DFT results

Sc6FeTe2 in P-62m by r2SCAN → rigidity modulus 42 GPa, Young's modulus 106 GPa
rutile NbO2 by r2SCAN → calculated density 5.87 g/cm³, cohesive energy per atom 6.78 eV atom⁻¹, total DOS at the Fermi energy 0.48 per eV per atom [observed: density = 5.9 g/cm³ (rutile type); NbO2 (tetragonal, I41/a): cohesive energy = 6.9272 eV per atom (0 K)]
BaMnNi3ZnGaGeAs in No. 129 by r2SCAN → compression modulus 75 GPa
V5Mn4C2 in No. 139, double counting: fixed, bands: pbesol, kelvin: 600 by PBEsol+DMFT at 600 K with a fixed double counting → percentage of magnetic-ion-derived states at the poorer edge of the DMFT gap E_g, reported as 0 if E_g is zero or set by a wide band 0.00 %
Mn(NH2)2 in No. 122 by r2SCAN+rVV10 → magnetic moment per atom 0.00 Bohr magnetons per atom
molybdite (MoO3) by HSE06 → theoretical smallest direct gap 4.24 eV [observed: MoO3 (orthorhombic alpha-MoO3, Pnma): smallest direct gap = 3.2 eV (nanostructure, diffuse reflectance spectroscopy)]
Mn2Si4O11 in No. 2 by r2SCAN+U+rVV10 → rigidity modulus 29 GPa, Young's modulus 75 GPa
Y2AgIn2 in No. 194 by r2SCAN → magnetic moment per atom 0.00 Bohr magnetons per atom
Cu3As2 in C2/m by r2SCAN+rVV10 → cell volume per atom 16.1 Å3/atom
Co3ZrO5 in No. 14 by r2SCAN+U+rVV10 → magnetic moment per atom 0.00 Bohr magnetons per atom
Mg3FeInN4 in No. 33 by r2SCAN → maximum on-site magnetic moment 3.33 μ_B, saturation magnetisation μ_0M_s 0.00 T, energy of the lowest non-ferromagnetic order relative to the ferromagnetic state -513 meV per magnetic atom
La2TiAu4O2 in No. 68 by r2SCAN → enthalpy of formation -1.65 eV atom⁻¹
Ti2AsF in No. 123 by r2SCAN+rVV10 → cell volume per atom 15.0 Å3/atom
NiIr2O6 in P321 by r2SCAN → compression modulus 242 GPa
Ba3IrO6 in No. 148 by r2SCAN → energy relative to competing phases 23 meV/atom
YPtGe in Pmmn by r2SCAN → cell volume per atom 19.4 Å3/atom
PdScAlTe5 in No. 156 by r2SCAN+rVV10 → enthalpy of formation -0.73 eV atom⁻¹
BiRuF7 in No. 12 by r2SCAN+rVV10 → cell volume per atom 12.9 Å3/atom
In7Si2 in No. 123 by r2SCAN → enthalpy of formation 0.14 eV atom⁻¹
MoNi3As3 in No. 186 by r2SCAN+rVV10 → enthalpy of formation -0.20 eV atom⁻¹
Ba2NiAlN3 in Pbca by r2SCAN → magnetic moment per atom 0.00 Bohr magnetons per atom
LaNbSn2 in No. 139 by r2SCAN → calculated density 7.20 g/cm³, energy relative to competing phases 190 meV/atom, cohesive energy per atom 4.64 eV atom⁻¹, total DOS at the Fermi energy 0.88 per eV per atom
Mn4Rh2Cu2N(100) in No. 139 by r2SCAN → work function Φ 4.27 eV
TiPd2Cu in No. 123 by LDA → magnetic moment per atom 0.00 Bohr magnetons per atom
Mn2IrPd3Zn3 in No. 2 by r2SCAN → rigidity modulus 64 GPa, Young's modulus 169 GPa
Sc3RuC4 in Immm, (101) surface by r2SCAN → work function Φ 2.82 eV
HgCd2 in No. 139 by r2SCAN → cell volume per atom 22.8 Å3/atom
ZrCoGe in No. 189 by r2SCAN → maximum on-site magnetic moment 1.40 μ_B, saturation magnetisation μ_0M_s 0.00 T, magnitude of the spin polarisation P at the Fermi energy 0.00 %, energy of the lowest non-ferromagnetic order relative to the ferromagnetic state -41 meV per magnetic atom
GeBr2 in Fd-3m by r2SCAN → calculated density 4.18 g/cm³, energy relative to competing phases 38 meV/atom, cohesive energy per atom 2.73 eV atom⁻¹
Cr2Si in P31m by r2SCAN → enthalpy of formation -0.13 eV atom⁻¹
AgSbTe3 in No. 5 by r2SCAN+rVV10 → enthalpy of formation -0.08 eV atom⁻¹
MgMn2NiAs2 in No. 115 by r2SCAN → enthalpy of formation -0.32 eV atom⁻¹